DFT results

crystal	space group	case	method	result	expt.
tetragonal Mg$_2$Be$_8$Se$_7$S$_3$	P-4m2, no. 115	-	r2SCAN+rVV10	calculated VBM–CBM gap 3.0 eV	-
MgHgSe2	I-42d	-	DFT-r2SCAN	atomic volume 28 Å3/atom	-
Ca4ScN3	R-3m	-	DFT-r2SCAN	G-modulus 19 GPa; Young's modulus 51 GPa	-
Hg2W3MoSe6S2	P-3m1	-	r2SCAN+rVV10	atomic volume 21 Å3/atom	-
trigonal Si$_2$As$_2$Te$_5$	P-3m1, no. 164	-	r2SCAN+D4	E$_{form}$ 0.1 eV/atom	-
tetragonal Na$_2$Si$_2$O$_5$	I4$_1$, no. 80	-	DFT-r2SCAN	G-modulus 28 GPa; Young's modulus 71 GPa	Na2Si2O5 (amorphous): shear modulus 22.9 GPa, Young's modulus 60.3 GPa
ZnAs	P21/c	temperature: 300	Boltzmann equation in r2SCAN	Tr(κ$_L$)/3 at room temperature from DFT (r2SCAN) and the Boltzmann transport equation 4.24 W/(m·K); 300 K lattice thermal conductivity (LTC) in the lowest-κ direction from r2SCAN Boltzmann transport calculations 3.43 W/(m·K); κ$_L$ anisotropy (max/min) at room temperature from the r²SCAN phonon BTE 1.57; r2SCAN BTE mode-averaged phonon linewidth normalized by frequency at room temperature 4.57 %; fraction of the phonon thermal conductivity carried by interband tunneling at room temperature (r2SCAN BTE) 4.09 %	ZnAs (Pbca): thermal conductivity 2 W/(m K) (295 K, total conductivity measured at 2-400 K)
Au4SiSe4	I-42m	-	DFT-HSE06	calculated E$_g$^dir 1.58 eV	-
MnFe8Rh3	Pmmm	-	DFT-r2SCAN	magnetization M 2.4 Bohr magnetons per atom	-
SrCu2O3	Cmmm	-	r2SCAN+U	calculated energy of the absorption threshold above the fundamental gap 0.44 eV; Δn at 589 nm 4.021; real part of the complex refractive index at 589 nm 4.11	-
cubic CuS	F-43m, no. 216	-	r2SCAN, for the best-conducting or the mean polarisation	energy ħω_pl of the lowest plasma resonance (highest-conductivity or mean polarisation) 2.50 eV	-
MnFeNi2B4	Pmm2	-	DFT-r2SCAN	ρ 6.96 g/cm^3; cohesive energy E$_c$ 5.55 eV/atom; DOS at the Fermi level 0.353 per eV per atom	-
orthorhombic MgBe$_2$O$_3$(310) surface	Cmc2$_1$, no. 36	-	DFT-r2SCAN	surface energy γ 1.4 J/m2	-
orthorhombic Ge$_3$P$_4$	Pnma, no. 62	temperature: 300	DFT-r2SCAN	c-axis lattice thermal conductivity at room temperature from the Boltzmann transport equation with r2SCAN 47.25 W/(m·K)	-
tetragonal Cs$_8$Sb(310) surface	I4/m, no. 87	-	DFT-r2SCAN	surface energy γ 0.0 J/m2	-
monoclinic Y$_2$Sc$_2$Te$_3$Se$_2$S$_2$	P2/m, no. 10	-	AMSET without the carriers' screening of phonons (r2SCAN's bands fitted to HSE06's, with spin-orbit coupling)	hole mobility at 600 K (AMSET) 6 cm²/Vs; AMSET power factor S²σ at optimal hole doping at 600 K 5.7 μW/(cm K²); S (AMSET, p = 10¹⁹ cm⁻³, T = 600 K) 338 μV/K; dimensionless figure of merit at 600 K, optimized over hole concentration, for an assumed phonon thermal conductivity 0.21; AMSET hole mobility along the second-best axis at 600 K 4 cm²/Vs; hole POP scattering rate at 600 K (undoped crystal) 246.2 per ps	-
cubic Mg$_3$GeN(310) surface	Pm-3m, no. 221	-	DFT-r2SCAN	vacuum work function 3.5 eV	-
monoclinic K$_3$MoO$_4$	P2$_1$/c, no. 14	-	r2SCAN+U	G-modulus 10 GPa; Young's modulus 28 GPa	-
PaBO4	I41/amd	-	DFT-r2SCAN	atomic volume 11 Å3/atom	-
tetragonal ZnBeTe$_2$	I-42d, no. 122	-	G0W0@r2SCAN (with r2SCAN's spin-orbit coupling added)	calculated minimum direct band gap (G0W0+SOC) 2.94 eV; calculated offset of the smallest direct gap above the band gap in G0W0 with SOC 0.06 eV	-
Cs2AgTaTe4	C2	(100) surface	r2SCAN+rVV10	surface energy γ 0.3 J/m2	-
cubic YZr$_3$Pt$_4$Sn$_3$Sb	P-43m, no. 215	-	DFT-r2SCAN	ρ 10.13 g/cm^3; formation energy with respect to competing phases 21 meV atom⁻¹; cohesive energy E$_c$ 5.87 eV/atom	-
hexagonal AgRhO$_2$	P6$_3$/mmc, no. 194	-	DFT-r2SCAN	E$_{form}$ -0.7 eV/atom	-
Y$_3$Sc$_2$Al$_3$O$_{12}$ garnet	-	temperature: 300	Boltzmann equation in PET-MAD, on a structure that the potential relaxed and DFT didn't	MLIP-BTE fraction of phonon thermal conductivity arising from intermode tunneling at room temperature 16.14 %; four-phonon scattering fraction for heat-carrying phonons at room temperature (BTE, MLIP) 2.3 %; MLIP-BTE mean free path Λ$_{50}$ at 50% thermal conductivity accumulation at room temperature 79.3 nm; κ$_{lat}$ (a axis, 300 K, MLIP-BTE) 6.84 W/(m·K); κ$_{ph}$,b (300 K, MLIP + BTE) 6.84 W/(m·K); c-axis lattice thermal conductivity at room temperature from the Boltzmann transport equation with a machine-learned potential 6.84 W/(m·K)	thermal conductivity 8.5 W/(m K) (garnet, 298 K, undoped)